Simulation summary

formula, symmetry, system, functional, remark, computed lowest direct bandgap [eV], observed
Sn2SSe3, #6, +2.4% uniaxial deformation along [001], optB86b-vdW, "doubtful: the k-points may have missed a band edge, or a crossing of bands", 0.747, -
Zn3BeS4, #160, -, r2SCAN, -, 3.183, -
CuNaO, #123, -, PBE, -, 1.371, -
Cd2ZnS3, Imm2, -, PBE, -, 1.235, -
CuRb2SbCl6, #164, at a pressure of 4.5 GPa, PBEsol, -, 1.681, -
cubic TiBaO3, #221, +1.2% isotropic strain within the (001) plane, SCAN, -, 2.194, "unstrained TiBaO3 (Pm-3m): band gap 3.41 eV (thermal gap from high-temperature equilibrium conductivity (above 600 C), conductivity minimum vs PO2)"
Zr3Si3N8, #44, in the unit cell of Ge3Si3N8, HSE06@PBE, -, 2.345, -
TiSiO4, #65, -, MS2, -, 1.456, -
Na2Ba6BiAsO12, R-3, -, PBE0@PBE, -, 4.546, -
Zn3MgSe2Te2, #6, -, HSE06, -, 2.050, -
SnSi4C5, #160, -, mBJ, -, 2.989, -
TiO2(B), #12, "(001) plane strained biaxially by +2.4%, remaining dimensions unchanged", LDA, -, 2.806, "unstrained TiO2 (anatase, I41/amd): smallest direct gap 3.5 eV"
SnHf2GeO8, #35, -, HSE06, -, 4.292, -
Al2GaYN4, #111, +1% uniaxial deformation along [001], WC, -, 2.495, -
zinc-blende SiGe, -, -, HSEsol, -, 2.438, -
Al4PSb3, #115, "[001], [110] shear strain component = +3%", HSE06@PBE, -, 1.334, -
WMo3S8, Pmm2, -, HSE06@PBE, -, 1.992, -
BiNaS2, #166, "(0001) plane strained biaxially by -1.5%, remaining dimensions unchanged", HSE06@PBE, -, 2.279, "BiNaS2 (alloy, Fm-3m): band gap 1.4 eV (nanostructure, optical absorption)"
Ga2S2Te, #109, +2.4% isotropic strain within the (001) plane, SCAN, -, 2.563, -
rhombohedral BiFeO3, R3c, +1% uniaxial strain along [0001], PBEsol, -, 0.865, -
SnSi2O6, #21, at a pressure of 12 GPa, PBE+rVV10L, -, 2.923, -
HfSiO4, I-4m2, on the lattice of HfTiO4, LDA, -, 4.059, -
GeSi2, #15, -3.6% isotropic strain within the (001) plane, HSE06, -, 1.596, -
ZnMgO2, #156, -, WC, -, 1.712, "ZnMgO2 (alloy, P63mc): band gap 4.5 eV (film)"